DFT-r2SCAN run on BaTi2SnO6 in P4/mmm finished: computed band-gap energy = 1.72 eV
B1WC run on chalcopyrite AISe, +1.6% [001] uniaxial strain finished: computed band-gap energy = 0.86 eV [experiment: unstrained AgInSe2 (chalcopyrite, I-42d): band gap 1.2 eV (direct)]
DFT-HSE06 run on ZrSiSe4 in I41/a finished: computed band-gap energy = 0.45 eV
SG4 run on Al7N2P5 in I-4m2, on the lattice of Ga7N2P5 finished: computed band-gap energy = 0.77 eV
DFT (LDA) run on C2H8FN4O4P in Cc, at 3 GPa finished: computed band-gap energy = 4.91 eV
DFT-r2SCAN run on Lu3Cu3SeS5 in P31m finished: computed band-gap energy = 1.61 eV
DFT-HSE06 run on NbS in Fm-3m finished: computed band-gap energy = 0.00 eV
DFT-PBEsol run on Ti5In4Ga in P4/mmm, -3% [110] uniaxial strain finished: computed band-gap energy = 0.00 eV
DFT-r2SCAN run on BiFeO3 in R3m finished: computed band-gap energy = 0.67 eV
DFT-HSE06 run on Li2AgAsSeS3 in Cm, (100) biaxial strain, ε = +2.4% finished: computed band-gap energy = 2.45 eV
DD-RSH-CAM run on germanium disulphide in I-42d, biaxially strained by +2% in the (100) plane, cell otherwise fixed finished: computed band-gap energy = 4.52 eV [experiment: unstrained GeS2 (amorphous): optical gap 3.2 eV (298 K, approximate)]
DFT-HSE06 run on Sc4In3N7 in I4/mmm finished: computed band-gap energy = 1.53 eV
DFT-HSE06 run on Ba3Mg3In2Ga in P-62m, (11-20) biaxial strain, ε = +1% finished: computed band-gap energy = 0.00 eV
mBJ run on pyrochlore Bi2Sn2O7 in Fd-3m finished: computed band-gap energy = 3.97 eV [experiment: Bi2Sn2O7 (phase not stated): optical gap 2.79 eV (powder, direct-transition Tauc plot, UV-vis diffuse reflectance)]
DFT-HSE06 run on Rb4AuI2Cl in Imma finished: computed band-gap energy = 3.95 eV
rVV10 run on C4H7I2NS2 in Cc, under an applied pressure of 2.5 GPa finished: computed band-gap energy = 2.08 eV
rev-vdW-DF2 run on Hf2CSe MAX phase, (0001) biaxial strain, ε = +0.8% finished: computed band-gap energy = 0.00 eV
sX-LDA run on NiAs-type IrSn finished: computed band-gap energy = 0.00 eV
DFT-HSE06 run on Sc2TaC2 in C2/c, (001) biaxial strain, ε = -3% finished: computed band-gap energy = 0.00 eV
DFT-r2SCAN run on ZnAl2SnO6 in R3, ordered R3 structure with 23% unlike-atom pairs finished: computed band-gap energy = 3.09 eV
DFT-HSE06 run on RhPt2Cu4Ni in I4/mmm, (001) biaxial strain, ε = -0.5% finished: computed band-gap energy = 0.00 eV
DFT-HSE06 run on LaBi4ScO9 in Cm, on the lattice of LaY4ScO9 finished: computed band-gap energy = 2.52 eV
HSE12s+SOC run on Hf3MoCo2Ge3 in Amm2 finished: computed band-gap energy = 0.00 eV
r²SCAN+SOC run on Ba2RuCdN in P4/mmm finished: computed band-gap energy = 0.00 eV
DFT-HSE06 run on Sr3In2O6 in I4/mmm, (001) biaxial strain, ε = -0.75% finished: computed band-gap energy = 2.28 eV
rev-vdW-DF2 run on SrAu2F12 in P-4m2 finished: computed band-gap energy = 1.66 eV
DFT (LDA) run on AuCuZn4 in C2/m finished: computed band-gap energy = 0.00 eV
DFT-PBEsol run on β′-TaRu, biaxially strained by +1% in the (100) plane, cell otherwise fixed finished: computed band-gap energy = 0.00 eV
DFT-HSE06 run on Sr3GeO in Pnma, at 4 GPa finished: computed band-gap energy = 0.71 eV
WC run on Ag2SbInSe4 in Ama2 (remark: doubtful: the gap is so narrow that the bands may be crossed or inverted) finished: computed band-gap energy = 0.12 eV
DFT-HSE06 run on B20 RuGe, uniaxial strain ∥ [001]: +1.5%, transverse dimensions constant (remark: doubtful) finished: computed band-gap energy = 0.51 eV [experiment: unstrained RuGe (B20 cubic, P213): band gap 0.15 eV (ceramic, electrical resistivity)]
HSE06@PBE run on diantimony tritelluride, 2D sheet finished: computed band-gap energy = 1.08 eV